DFT results

Task: estimate the DFT-PBEsol result for NiPtAl2 [P4/mmm].
Answer: crystallographic density Dx 9.714 g/cc, average nearest-neighbor distance 2.582 Å, mean nearest-neighbour (NN) distance of nickel for a coordination number of 8 2.582 Å and mean nearest-neighbour (NN) distance of platinum for a coordination number of 8 2.582 Å

Task: estimate the DFT-PBEsol result for MgCdSe₂ [R-3m].
Answer: crystallographic density Dx 5.721 g/cc, average nearest-neighbor distance 2.759 Å, lattice parameter a 3.929 Å, lattice parameter c 19.20 Å and ⟨d⟩ from the Mg site to its 6 NNs 2.743 Å

Q: What does DFT-PBEsol give for TaAl [Pm-3m]?
A: The crystallographic density Dx is 10.58 g/cc, the average nearest-neighbor distance is 2.768 Å, the lattice parameter a is 3.196 Å and the ⟨d⟩ from the Ta site to its 8 NNs is 2.768 Å.

Q: What does DFT-PBEsol give for VZrC₂ [R-3m]?
A: The crystallographic density Dx is 6.488 g/cc, the average nearest-neighbor distance is 2.162 Å, the lattice parameter a is 3.113 Å, the lattice parameter c is 15.21 Å and the ⟨d⟩ from the V site to its 6 NNs is 2.122 Å.

Q: What does DFT-PBEsol give for AuCu I?
A: The crystallographic density Dx is 15.23 g/cc, the average nearest-neighbor distance is 2.667 Å, the lattice parameter a is 2.853 Å, the lattice parameter c is 3.488 Å and the ⟨d⟩ from the Au site to its 12 NNs is 2.729 Å.
When it is measured, a = 2.8, c = 3.67 Å (diffraction). When AuCu (tetra-auricupride, P4/mmm) is measured, the density is 15.03 g/cm³.

Q: What does DFT-PBEsol give for L12 Pt3Zn [Pm-3m]?
A: The crystallographic density Dx is 18.57 g/cc, the average nearest-neighbor distance is 2.740 Å, the lattice parameter a is 3.875 Å and the ⟨d⟩ from the Zn site to its 12 NNs is 2.740 Å.
Measurements on it find a = 3.89 Å (L1_2, stable below about 800 C).

Q: What does DFT-r2SCAN give for TiNbC2 [R-3m]?
A: The crystallographic density Dx is 6.380 g/cc, the average nearest-neighbor distance is 2.198 Å, the lattice parameter a is 3.121 Å, the lattice parameter c is 15.25 Å and the ⟨d⟩ from the Nb site to its 6 NNs is 2.221 Å.

Q: What does DFT-PBEsol give for Nb₂CAs MAX phase?
A: The crystallographic density Dx is 8.070 g/cc, the average nearest-neighbor distance is 2.323 Å, the lattice parameter a is 3.302 Å, the lattice parameter c is 11.89 Å and the ⟨d⟩ from the As site to its 12 NNs is 2.979 Å.
Experiment gives it a density of 8.05 g/cm³ and a = 3.324 Å (powder, X-ray diffraction).

Q: What does DFT-PBEsol give for CsCl-type TiRu (+3% isotropic strain within the (110) plane)?
A: The crystallographic density Dx is 8.459 g/cc, the average nearest-neighbor distance is 2.621 Å, the smallest first-neighbour distance of ruthenium is 2.621 Å, the distance from Ru to its farthest first-shell neighbor is 2.717 Å and the εzz (z normal to the (110) plane) is -2.508 %.

Task: estimate the DFT-PBEsol result for RuP2 [Immm].
Answer: crystallographic density Dx 6.184 g/cc, average nearest-neighbor distance 2.367 Å, lattice parameter a 3.868 Å, b-axis lattice constant 4.340 Å, lattice parameter c 5.215 Å and ⟨d⟩ from the P site to its 3 NNs 2.387 Å
When RuP2 (loellingite, Pnnm) is measured, the density is 6.256 g/cm³ (298 K).

Q: What does DFT-PBEsol give for CaCu₂ [I4/mmm]?
A: The crystallographic density Dx is 5.287 g/cc, the average nearest-neighbor distance is 2.607 Å, the lattice parameter a is 3.294 Å, the lattice parameter c is 9.680 Å and the ⟨d⟩ from the Ca site to its 10 NNs is 3.020 Å.

Task: estimate the DFT-PBEsol result for lime (CaO).
Answer: crystallographic density Dx 3.419 g/cc, average nearest-neighbor distance 2.388 Å, lattice parameter a 4.776 Å and ⟨d⟩ from the O site to its 6 NNs 2.388 Å
When it is measured, the density is 3.37 g/cm³ (298 K) and a = 4.81 Å (cubic, powder, 298 K, X-ray diffraction).

Task: estimate the DFT-r2SCAN result for RbO₃F [R3m].
Answer: crystallographic density Dx 2.684 g/cc and lattice parameter a 5.522 Å

Q: What does DFT-PBEsol give for Hf₂TiC₃ [Immm]?
A: The crystallographic density Dx is 10.61 g/cc, the average nearest-neighbor distance is 2.235 Å, the lattice parameter a is 3.192 Å, the b-axis lattice constant is 4.521 Å, the lattice parameter c is 9.563 Å and the ⟨d⟩ from the Hf site to its 6 NNs is 2.270 Å.

Q: What does DFT-PBEsol give for cristobalite-type BAsO₄?
A: The crystallographic density Dx is 3.570 g/cc, the average nearest-neighbor distance is 1.513 Å, the lattice parameter a is 4.523 Å, the lattice parameter c is 6.809 Å and the ⟨d⟩ from the As site to its 4 NNs is 1.711 Å.
As measured, BAsO4 (I-4) has a density of 3.64 g/cm³ (tetragonal, 298 K) and a = 4.467, c = 6.79 Å (tetragonal).

Task: estimate the DFT-PBEsol result for TiWRuNi [F-43m].
Answer: crystallographic density Dx 11.75 g/cc, average nearest-neighbor distance 2.619 Å, lattice parameter a 6.049 Å and ⟨d⟩ from the Ru site to its 8 NNs 2.619 Å